{"formula": "Zn2Ga3AlO8", "sg": "R-3m, #166", "case": "ε_biax = +1.5% in the (0001) plane", "xc": "PBEsol+D3(BJ)", "computed smallest direct gap [eV]": 2.696}
{"formula": "YRu2In2C", "sg": "P4/mmm, #123", "xc": "DFT (PBEsol)", "resistivity times mean free path, ρλ (in the basal plane) [10⁻¹⁶ Ω m²]": 17.56, "resistivity times mean free path, ρλ (along c) [10⁻¹⁶ Ω m²]": 11.33, "Poisson's ratio (Hill average)": 0.270, "longitudinal speed of sound in a polycrystal [km/s]": 5.507, "transverse speed of sound in a polycrystal [km/s]": 3.091, "elastic Debye temperature [K]": 396.5}
{"formula": "Rb2PtS2", "sg": "Immm", "case": "on the lattice of K2PtS2", "xc": "DFT (PBEsol)", "lowest optical phonon at the zone centre (negative if imaginary) [cm⁻¹]": 64.86, "mean electronic relative permittivity": 5.786, "long-wavelength refractive index (mean over directions)": 2.405}
{"formula": "YHf2B6", "sg": "P6/mmm, #191", "xc": "DFT (PBEsol)", "elastic constant C33 [GPa]": 417.0, "elastic constant C44 [GPa]": 238.5, "Poisson's ratio (Hill average)": 0.134, "longitudinal speed of sound in a polycrystal [km/s]": 7.612, "transverse speed of sound in a polycrystal [km/s]": 4.950, "elastic Debye temperature [K]": 741.3}
{"formula": "Ba2IrZnO6", "sg": "Fm-3m, #225", "xc": "hybrid DFT (HSE06)", "remark": "not the ground state", "computed band gap [eV]": 1.55}
{"formula": "LiF (lithium fluoride)", "sg": "P63/mmc, #194", "experiment": "LiF (Fm-3m): volume = 8.17 Å³/atom (diffraction)", "xc": "DFT (LDA)", "volume [Å³/atom]": 8.8}
{"formula": "MgTiN2", "sg": "Pmmn, #59", "xc": "DFT (r2SCAN)", "hole mass (harmonic mean over directions) [m_e]": 0.568}
{"formula": "Ir2Rh2Cu", "sg": "Cm, #8", "case": "at a pressure of 20 GPa", "xc": "r²SCAN+SOC", "density of states within about 0.2 eV of the Fermi level [states/eV per atom]": 0.883}
{"formula": "Ba2TiSnO6", "sg": "Amm2", "xc": "hybrid DFT (HSE06)", "formation energy [eV/atom]": -2.79}
{"formula": "Ba2CrTaO6", "sg": "Fm-3m, #225", "xc": "hybrid DFT (HSE06)", "remark": "not the ground state", "density [g/cm³]": 7.718, "mean distance to the nearest neighbour [Å]": 2.167, "lattice constant a [Å]": 8.039, "mean distance from Ba to its 12 nearest neighbours [Å]": 2.842}
{"formula": "CoB (cobalt monoboride)", "sg": "Pnma, #62", "case": "shear strain of +4.5% between the [001] and [010] directions", "xc": "BEEF-vdW", "lowest optical phonon at the zone centre (negative if imaginary) [cm⁻¹]": 191.5}
{"formula": "Sc2NiAl8", "sg": "P4/mmm", "xc": "MACE-MPA-0 (machine-learned potential)", "shear modulus (Hill average) [GPa]": 67.19, "Young's modulus (Hill average) [GPa]": 165.4, "elastic constant C11 [GPa]": 183.9, "elastic constant C12 [GPa]": 53.94, "elastic constant C13 [GPa]": 65.48, "elastic constant C33 [GPa]": 185.2}
{"formula": "K2TiTeO6", "sg": "Fm-3m, #225", "xc": "MACE-MPA-0 (machine-learned potential)", "bulk modulus [GPa]": 145}
{"formula": "HfSeH2", "sg": "R-3m, #166", "xc": "MACE-MPA-0+D3(BJ) (machine-learned potential)", "lowest optical phonon at the zone centre (negative if imaginary) [cm⁻¹]": 49.45}
{"formula": "α-SnS", "sg": "Pnma", "xc": "DFT (r2SCAN)", "remark": "without LO-TO splitting", "highest zone-center phonon [cm-1]": 295}
{"formula": "MoPtAl2", "sg": "P4/mmm, #123", "xc": "DFT (LDA)", "bulk modulus [GPa]": 205}
{"formula": "cadmium silicon phosphide chalcopyrite", "experiment": "smallest direct gap = 2.71 eV (chalcopyrite, 90 K, thermoreflectance)", "xc": "DD-PBE0", "computed smallest direct gap [eV]": 1.903}
{"formula": "MgZn2O3", "sg": "I-4m2, #119", "case": "ε_biax = -1% in the (001) plane", "xc": "PBEsol+U", "volume [Å³/atom]": 11.3}
{"formula": "CsKNaSb", "sg": "P-3m1, #164", "xc": "DFT (LDA)", "remark": "without LO-TO splitting", "highest zone-center phonon [cm-1]": 156}
{"formula": "Al2O3 (alumina)", "sg": "R-3, #148", "experiment": "Al2O3 (R-3c): volume = 8.50 Å³/atom (diffraction)", "xc": "DFT (r2SCAN)", "volume [Å³/atom]": 8.9}
{"formula": "Ti2N (dititanium nitride)", "sg": "P-31m, #162", "experiment": "Ti2N (P42/mnm): formation enthalpy = -397.4 kJ/mol (handbook value quoted as experimental)", "xc": "DFT (r2SCAN)", "formation energy [eV/atom]": -1.40}
{"formula": "Al3PAs2", "sg": "I-4m2, #119", "case": "ε_biax = -2% in the (001) plane", "xc": "DFT (r2SCAN)", "lattice constant a [Å]": 3.887, "lattice constant c [Å]": 17.12, "density [g/cm³]": 3.360, "mean distance to the nearest neighbour [Å]": 2.402, "shortest distance from As to its first shell of neighbours [Å]": 2.430, "longest distance from As to its first shell of neighbours [Å]": 2.430}
{"formula": "TiRhZn", "sg": "P4mm", "xc": "DFT (PBEsol)", "density of states within about 0.2 eV of the Fermi level [states/eV per atom]": 0.563, "shear modulus (Hill average) [GPa]": 69.25, "Young's modulus (Hill average) [GPa]": 181.4, "elastic constant C11 [GPa]": 252.1, "elastic constant C12 [GPa]": 112.6, "elastic constant C13 [GPa]": 125.0}
{"formula": "TiRuV2N4", "sg": "P3m1, #156", "xc": "DFT (r2SCAN)", "density [g/cm³]": 6.022, "mean distance to the nearest neighbour [Å]": 1.969, "lattice constant a [Å]": 3.389, "lattice constant c [Å]": 8.506, "mean distance from the Ru site to its 5 nearest neighbours [Å]": 2.077}